Simulation summary

Crystal; Symmetry; System; Theory; Remark; Ionization potential [eV]; observed
In4GaP5; R3m, no. 160; (11-20) surface plane, d_slab = 8.2 Å; HSE06+D3(BJ)-ATM; -; 5.69; -
2H epsilon-gallium selenide; -; free-standing 2D crystal, layer count 3; LDA; -; 5.52; GaSe (P-6m2): ionisation energy = 5.4 eV (ultraviolet photoemission in ultrahigh vacuum)
copper indium oxide; R3m, no. 160; (11-20) surface plane, d_slab = 7.0 Å; PBEsol; -; 4.67; -
Ba2PtH6; Cmce; (110) surface, 10.9 Å film; r2SCAN; -; 3.79; -
B1 strontium telluride; -; (110) surface plane, d_slab = 9.4 Å; PBEsol; -; 4.26; -
3C-silicon carbide; F-43m, no. 216; (110) surface plane, film thickness: 7.8 Å, termination: H; optB88-vdW; -; 5.37; -
rubidium aluminate; Pna21, no. 33; (010) surface plane, d_slab = 11.9 Å; PBEsol; -; 4.58; -
strontium hydride bromide; P4/nmm, no. 129; (100) surface plane, d_slab = 6.3 Å; PBEsol; -; 5.12; -
BiSbTe3; R3m, no. 160; free-standing 2D crystal, layer count 3; r2SCAN+rVV10; doubtful; 4.73; -
TaSiC2; R3m; (11-20) surface, 6.4 Å film; PBEsol; -; 4.31; -
PbSnSSe; R3m; (11-20) surface, 6.3 Å film; PBEsol; -; 4.27; -
Mo4Te5Se3; -; free-standing 2D crystal; PBE; doubtful; 5.05; -
In3P2As; I-4m2, no. 119; (100) surface plane, d_slab = 6.4 Å; PBE+D3(BJ); -; 5.07; -
Ge4STe2Se; -; sheet; revTPSS; -; 4.13; -
W3S4Se2; Cm; sheet, 2 layers; optB88-vdW; doubtful; 4.82; -
barium tetrafluorostannate; -; neutral Sn vacancy (VSn) in a sheet, 24-atom supercell; HSE06@PBE; -; 6.17; -
GeSb2STe3; R3m, no. 160; free-standing 2D crystal, 1-layer; HSE06; doubtful; 5.45; -
Cs2HF; R-3m, no. 166; (11-20) surface plane, d_slab = 4.4 Å; PBE; -; 3.12; -
In2GaAlN4; P3m1, no. 156; (11-20) surface plane, d_slab = 8.4 Å; PBE; -; 5.30; -
Ga2TeSe; Cm, no. 8; free-standing 2D crystal, 1-layer; PBE+D3(BJ); doubtful; 5.05; -
ZrSiO4; I-4m2; (100) surface, 9.3 Å film; HSE06@PBE; -; 6.64; -
Ga4AlAs5; Imm2, no. 44; (100) surface plane, d_slab = 4.0 Å; r2SCAN+D3(BJ); -; 5.57; -
TaNbO5; P21/m, no. 11; (010) surface plane, d_slab = 9.6 Å; HSE06@PBE; -; 7.35; -
Mo2S3Se; Pm, no. 6; free-standing 2D crystal, layer count 4; rVV10; doubtful; 5.86; -
Pb3SSeTe; P3m1, no. 156; (11-20) surface plane, d_slab = 4.3 Å; PBEsol; -; 4.69; -
aluminum tantalate; I41md, no. 109; (110) surface plane, d_slab = 9.2 Å; HSE06@PBE; -; 9.14; -
GaAlO3; -; (100) film, about 12 Å thick (on the ordered crystal's own axes), with In for the outermost Al; r2SCAN+D3(BJ); -; 6.86; -
schiavinatoite (BNbO4); -; (110) surface plane, d_slab = 4.4 Å; PBE; -; 7.76; -
SnSiGe; Cm, no. 8; (010) surface plane, film thickness: 8.4 Å, termination: H; PBE; -; 4.66; -
black zinc diphosphide; -; (001) surface plane, d_slab = 7.4 Å; HSE06@PBE; doubtful: the step to a band edge, which was taken from another method's bands, may not hold here; 5.26; -
Ga2SeS; -; neutral Ga vacancy (VGa) (next to 1 Ga and 3 Se) in a sheet, 36-atom supercell; PBEsol; doubtful; 5.78; -
GeCrTe3; -; vanadium-on-Cr substitution in a sheet, doped with 25% vanadium; PBE; -; 4.95; -